Calculated properties

Compound & Symmetry & Case & Theory & Remark & Result & experiment \\
\hline
zeta-Ta4C3 & R-3m & - & DFT (PBEsol) & - & density of states within about 0.2 eV of the Fermi level 0.304 states/eV per atom & - \\
orthorhombic SiSe2 & - & under biaxial strain of +1% in the (100) plane & rev-vdW-DF2 & - & volume 28.0 Å³ per atom & unstrained SiSe2 (Ibam): volume 28.28 Å³/atom (diffraction) \\
ZrHfO4 & I-4m2 & shear strain of +3% between the [110] and [001] directions & HSE06+D3(BJ)-ATM & - & calculated band gap 5.73 eV & - \\
WN & P63mc & - & DFT (PBE) & - & density of states within about 0.2 eV of the Fermi level 0.688 states/eV per atom; mean Fermi velocity 3.956 10⁵ m/s & - \\
ReSbBr & P-6m2 & - & PBE+rVV10L & - & calculated band gap 0.00 eV & - \\
Cd3Se2Te & P3m1 & biaxially strained by +3% in the (0001) plane, cell otherwise fixed & DFT (r2SCAN) & - & energy relative to the unstrained cell 17.46 meV/atom; mean in-plane stress, positive in tension 2.827 GPa & - \\
ZrHfO3Te & - & free-standing 2D crystal & DFT (PBE) & doubtful & ionization energy 5.12 eV & - \\
FeBaCO2 & P4/mmm & - & SevenNet-0 (machine-learned potential) & - & elastic constant C44 36.58 GPa & - \\
SnGeSi2O8 & P2/m & - & SevenNet-0 (machine-learned potential) & - & bulk modulus 243 GPa & - \\
WMo3Te8 & Pmm2 & -0.8% biaxial strain in the (010) plane & HSE06@PBE & - & calculated smallest direct gap 1.222 eV & - \\
NbAlB4 & Pmmm & - & DFT (PBE) & - & density of states within about 0.2 eV of the Fermi level 0.218 states/eV per atom & - \\
AsSi2TaO8 & I-4m2 & - & DFT (PBE) & - & density 5.622 g/cm³; mean distance to the nearest neighbour 1.721 Å; lattice constant a 6.591 Å; lattice constant c 5.983 Å; mean distance from the As site to its 8 nearest neighbours 2.247 Å & - \\